MACE-MPA-0 (machine-learned potential) run on Be2MgZn5S8 (Amm2) finished: bulk modulus = 74 GPa
GGA-PBEsol run on Pb2TaRuO6 (R-3), (11-20) surface, 11.3 Å film finished: density of states within about 0.2 eV of the Fermi level = 0.358 states/eV per atom, spin polarisation near the Fermi level = -79.92 %, largest spin moment on one atom = 0.640 μB
HSE run on Tl5BiTe4, (110) film, about 9 Å thick (on the ordered crystal's own axes), with Ag for the outermost Tl finished: calculated smallest direct gap = 1.482 eV
SOGGA run on SrCd2 (Imma) finished: volume = 27.6 Å³/atom; vs expt.: volume = 28.46 Å³/atom (diffraction)
r²SCAN+rVV10 run on MnFe2Ni2 (R-3m), Ga replacing Fe, sublattice concentration 1/14 (remark: doubtful: it includes the strain energy of another functional's geometry) finished: substitution energy = -0.62 eV
PBEsol+DMFT run on Cr3Al (Pm-3n) finished: largest lasting moment of a d shell in the paramagnet = 0.165 μB, largest instantaneous moment of a d shell = 1.986 μB
r²SCAN run on La2IrAu3Al4 (P-4m2), neutral antisite Ir on the La sublattice, 30-atom host supercell, chemical potentials taken from the elemental phases finished: formation energy = 4.19 eV
GGA-PBEsol run on (110)-oriented Pd2AgGa surface (P4/mmm), slab thickness = 4.1 Å (remark: doubtful) finished: density of states within about 0.2 eV of the Fermi level = 0.493 states/eV per atom
HSE run on (110)-oriented IrRhZnSi surface (F-43m), slab thickness = 6.3 Å (remark: doubtful) finished: density of states within about 0.2 eV of the Fermi level = 0.309 states/eV per atom
rev-vdW-DF2 run on Te6As3P5 (Pm) finished: formation energy = 0.13 eV/atom
HSE run on Ag3AuSe2 (R32), Zn replacing Au, sublattice concentration 1/4 finished: substitution energy = 0.43 eV
r²SCAN run on (101)-oriented CaGe3 surface (I4/mmm), slab thickness = 12.6 Å finished: mean distance to the nearest neighbour = 2.693 Å, distance between the film's outermost nuclei = 11.81 Å, shortest distance between two atoms = 2.543 Å